Calculated properties

Crystal	Symmetry	Case	Theory	Remark	Volume per atom [Å³ per atom]	experiment
Sr2FeWO6	Fm-3m, No. 225	non-spin-polarized	LDA+U	-	11.3	Sr2FeWO6 (P21/c): volume 12.57 Å³/atom (diffraction)
Cd2PbO4	Pbam	-	DFT-PBEsol	-	13.4	-
TlLi2BiCl6	R-3, No. 148	P = 0.5 GPa	DFT-PBEsol	-	27.4	-
Ga4AlN2As3	R3m, No. 160	-	PET-MAD-S 1.6 (machine-learned potential)	-	17.6	-
Au8Ba2Bi3Sb	Pm, No. 6	-	DFT-PBEsol	-	24.4	-
CuMn3Ag2	Pm	-	PET-OMat-S (machine-learned potential)	doubtful	15.3	-
WSn2S2Se4	P3m1, No. 156	P = 3 GPa	rev-vdW-DF2	-	21.7	-
V2SiN2S2	P-6m2, No. 187	-	DFT-PBEsol	-	11.3	-
MnAgIn2Te4	I-42m, No. 121	-	DFT (r2SCAN)	-	34.7	-
SiGe	P-4m2, No. 115	+1.5% (100) biaxial strain	SCAN	-	21.7	-
RbSeO2F	P21/m, No. 11	-1.6% (001) biaxial strain	DFT (r2SCAN)	-	19.6	-
AuPO2	Pm, No. 6	-	r2SCAN+D3(BJ)	-	14.9	-
Sc4PtNi2Sn	R-3m, No. 166	-	HSEsol	-	17.5	-
Rh3Li2	R-3m, No. 166	-	DFT-PBEsol	-	14.0	-
Sc4Co3	R-3m, No. 166	-	DFT (r2SCAN)	-	16.7	-
Mn2Fe5Pt	Imm2, No. 44	-	DFT-PBEsol	not the ground state	10.7	-